First-principles data

compound & symmetry & case & functional & remark & V/N [Å^3/atom] & experimental value \\
\hline
Ba$_{2}$TiSnO$_{6}$ & P4/mmm, tetragonal & +1.5% [100] uniaxial strain & DFT-PBEsol & - & 13.5 & - \\
ReSSe & R3m, rhombohedral & - & DFT (LDA) & - & 17.9 & - \\
cubic sodium tetrathioantimonate & - & - & MACE-MPA-0+D3(BJ) (machine-learned potential) & - & 22.2 & Na3SbS4 (P-421c): volume = 23.39 Å³/atom (diffraction) \\
Zr$_{10}$Al$_{6}$O & P$\bar{3}$1m, trigonal & - & PET-MAD-S 1.6 (machine-learned potential) & - & 19.5 & - \\
ordered Sn$_{0.5}$Ge$_{0.5}$Se & Pmn2$_{1}$, orthorhombic & - & rev-vdW-DF2 & - & 25.4 & - \\
PtSTe & P3m1, trigonal & pressure: 1.5 GPa & r2SCAN+D3(BJ) & - & 20.3 & - \\
ordered Hf$_{0.25}$Ti$_{0.75}$Si & Pmmm, orthorhombic & under biaxial strain of +4.5% in the (010) plane & SevenNet-l3i5 (machine-learned potential) & - & 15.3 & - \\
Hf$_{2}$C & R$\bar{3}$m, rhombohedral & - & PET-OMat-S (machine-learned potential) & - & 16.5 & - \\
cubic scandium(III) nitride & - & under biaxial strain of +2.4% in the (001) plane & DFT-PBE & - & 11.8 & unstrained ScN (Fm-3m): volume = 11.46 Å³/atom (diffraction) \\
perovskite gadolinium scandium oxide & - & - & DFT-PBE & - & 12.8 & volume = 12.47 Å³/atom (diffraction) \\
Li2FeNi3O8 & R-3m & +3% uniaxial strain along [0001] & DFT-PBE & doubtful & 9.6 & - \\
RhSi & P21/c & - & PET-OMAD-S (machine-learned potential) & - & 13.0 & volume = 13.04 Å³/atom (diffraction) \\
W2Mo2S7Se & Pm & -3% uniaxial strain along [010] & GFN1-xTB (tight binding) & - & 17.2 & - \\
ordered Sn$_{0.25}$Si$_{0.25}$Ge$_{0.5}$ & P3m1, trigonal & +2.4% [1$\bar{1}$00] uniaxial strain & DFT-PBE & - & 26.2 & - \\
Co$_{2}$Ni$_{5}$Al$_{7}$ & P2/m, monoclinic & - & DFT (LDA) & - & 11.3 & - \\
In$_{2}$GaAs$_{2}$Sb & P$\bar{3}$m1, trigonal & under biaxial strain of -1.6% in the (0001) plane & MACE-MPA-0 (machine-learned potential) & - & 23.4 & - \\
V3Mn3Sn2 & Pm & - & DFT-PBEsol & - & 14.0 & - \\
Al$_{3}$As$_{2}$Sb & Imm2, orthorhombic & - & DFT (LDA) & - & 24.2 & - \\
Cd2SeTe & R3m & - & DFT-PBEsol & - & 31.2 & - \\
scandium orthoniobate & P2$_{1}$/c, monoclinic & - & DFT-PBEsol & - & 10.8 & - \\
ZrSiGe$_{2}$ & Pmm2, orthorhombic & - & DFT (LDA) & - & 19.0 & - \\
ordered Al$_{0.5}$Ga$_{0.5}$P & P3m1, trigonal & - & DFT-PBE & - & 20.9 & - \\
hafnium(IV) oxide & P$\bar{3}$m1, trigonal & - & PBE+D3(BJ) & - & 13.9 & HfO2 (P21/c): volume = 11.53 Å³/atom (diffraction) \\
Cu$_{2}$MnSiTe$_{4}$ & I$\bar{4}$2m, tetragonal & pressure: 4 GPa & DFT-PBEsol & - & 24.7 & - \\
wurtzite aluminium antimonide & - & - & DFT-PBEsol & - & 29.1 & AlSb (F-43m): volume = 28.86 Å³/atom (diffraction) \\
In2GeO2 & C2/c & - & DFT-PBEsol & - & 18.9 & - \\
ordered Mg$_{0.75}$Zn$_{0.25}$SiAs$_{2}$ & P1, triclinic & - & MACE-MPA-0+D3(BJ) (machine-learned potential) & - & 23.0 & - \\
tetragonal strontium zirconium trioxide & - & - & rigid-ion Morse (force field) & - & 14.1 & SrZrO3 (Pnma): volume = 13.79 Å³/atom (diffraction) \\
alpha-germanium(II) telluride & R3m, rhombohedral & under biaxial strain of +1.6% in the (11$\bar{2}$0) plane & DFT-PBEsol & - & 26.9 & unstrained GeTe (Fm-3m): volume = 26.81 Å³/atom (diffraction) \\
Mg4CBr4 & I4/mmm & at 6 GPa & DFT-r2SCAN & - & 18.2 & - \\
MnGe3S2Se2 & Imm2 & +3% biaxial strain in the (001) plane & MACE-MPA-0 (machine-learned potential) & - & 21.8 & - \\
ordered Mg$_{0.75}$Zn$_{0.25}$O & C2/m, monoclinic & C2/m configuration, 46% heteroatomic pairs & rigid-ion Morse (force field) & - & 9.4 & - \\